Calculated properties

Q: What does PBEsol give for AlGaScInO6 (space group R3, No. 146) ([0001] axis strained uniaxially by +0.75%)?
A: The avg. transverse strain εT is -0.178 %.

Q: What does r²SCAN give for MoTi (space group Pm-3m, No. 221) (remark: doubtful: it includes the strain energy of another functional's geometry)?
A: The enthalpy of formation is 0.0 eV atom⁻¹.

Q: What does HSE06@PBE give for TaInPb2O6 (space group P4/mmm, No. 123)?
A: The calculated band-gap energy is 3.1 eV.

Q: What does rigid-ion Morse (force field) give for ZrO2 (space group Pca2_1, No. 29) ([001] axis strained uniaxially by -0.8%)?
A: The volume per atom is 11 Å3/atom.
When unstrained ZrO2 (Pca21) is measured, the volume is 11.28 Å³/atom (diffraction).

Task: estimate the rSCAN result for 3C-SiC (space group F-43m, No. 216).
Answer: volume per atom 10 Å3/atom
Experimentally, SiC (F-43m) has a volume of 10.35 Å³/atom (diffraction).

Q: What does PBEsol give for LuLaO3 (space group Pnma, No. 62)?
A: The me* is 1.89 m₀.

Task: estimate the rVV10 result for hcp Al (+1% (0001) biaxial strain).
Answer: electronic DOS in a window of about ±0.2 eV centered on the Fermi energy 0.428 states/eV per atom, mean Fermi velocity ⟨vF⟩ 14.80 10⁵ m/s, strain energy Es 1.643 meV atom⁻¹ and mean biaxial stress (tension positive) 1.401 GPa

Task: estimate the PBEsol result for ordered Mg1.5Zn1.5Al2N4 (space group C2, No. 5) ([010] axis strained uniaxially by +3%).
Answer: calculated band-gap energy 1.8 eV